La$_{3}$Si$_{4}$Th$_{3}$ in Amm2, No. 38 by r2SCAN => bulk elastic modulus 75 GPa
BaSb$_{2}$Th in I4$_{1}$/amd, No. 141 by r2SCAN => net magnetization 0.0 μB per atom
InO$_{3}$Sc in R$\bar{3}$, No. 148 by r2SCAN => shear modulus 77 GPa, elastic modulus 204 GPa
LiNbO3-type magnesium metastannate by r2SCAN => atomic volume 11 A^3/atom
Ruddlesden-Popper Cr$_{2}$O$_{7}$Sr$_{3}$ by r2SCAN => mass density 5.46 g cm⁻³, energy above the lowest-energy combination of other phases 8 meV per atom, cohesive energy 5.43 eV atom⁻¹, density of states at the Fermi level 0.39 per eV per atom
As$_{2}$BaCr$_{2}$ in I4/mmm, No. 139 by r2SCAN => atomic volume 23 A^3/atom
chalcopyrite magnesium silicon arsenide by r2SCAN with spin-orbit coupling => r2SCAN spin splitting at the valence band maximum 0.000 meV, coefficient of the k-linear term in the valence-band-edge spin splitting calculated with r2SCAN 0.18 eV Å, proportion of Rashba-type spin texture at the VB edge calculated with r²SCAN 0.00 %, proportion of spin along one axis at the top of the valence band (r2SCAN meta-GGA) 50 %, overall weight of one spin axis in the VB-edge spin texture with the r2SCAN meta-GGA 50 %
Co$_{4}$TaTi$_{5}$ in P4/mmm, No. 123 by PBEsol+DMFT at 600 K with a fixed double counting, paramagnetic => DMFT spectral gap in the paramagnetic state 0.0 eV, DMFT mass renormalization 1.56, linear specific-heat coefficient γ (DMFT, per f.u.) 44.4 mJ/(mol K²), largest unscreened (instantaneous) local moment along one axis within DMFT 1.63 μB, long-time μ$_{loc}$ (DMFT) 0.50 μB
Ti6In2O in C2/m by r2SCAN => shear modulus 59 GPa, elastic modulus 151 GPa
C$_{5}$Hf$_{6}$O in C2/m, No. 12 by the RPA on formation and cohesion (on r2SCAN's orbitals) => cohesive energy in the random-phase approximation 7.74 eV atom⁻¹, RPA formation energy -1.40 eV atom⁻¹
AsCl$_{4}$Cs(100) slab in Pbcm, No. 57 by r2SCAN => specific surface energy 0.1 J/m²
B$_{2}$FeMn$_{2}$ in Cmmm, No. 65 by r2SCAN => bulk elastic modulus 212 GPa
Pd$_{3}$Te$_{8}$ in R$\bar{3}$, No. 148 by r2SCAN => mass density 7.89 g cm⁻³, energy above the lowest-energy combination of other phases 42 meV per atom, cohesive energy 3.00 eV atom⁻¹, density of states at the Fermi level 0.48 per eV per atom
AlFe$_{5}$Mn$_{2}$ in P4/mmm, No. 123, double counting: fixed, bands: pbesol, kelvin: 600 by PBEsol+DMFT at 600 K with a fixed double counting, paramagnetic => DMFT spectral gap in the paramagnetic state 0.0 eV, long-time μ$_{loc}$ (DMFT) 2.76 μB, largest unscreened (instantaneous) local moment along one axis within DMFT 3.12 μB
Li$_{2}$S$_{3}$Te in P2$_{1}$/c, No. 14 by HSE06 => calculated band gap 1.6 eV [measured: band gap = 1.95 eV (powder, diffuse reflectance)]
Ti3Zn3C in Fd-3m, (110) surface by r2SCAN => work function Φ 3.9 eV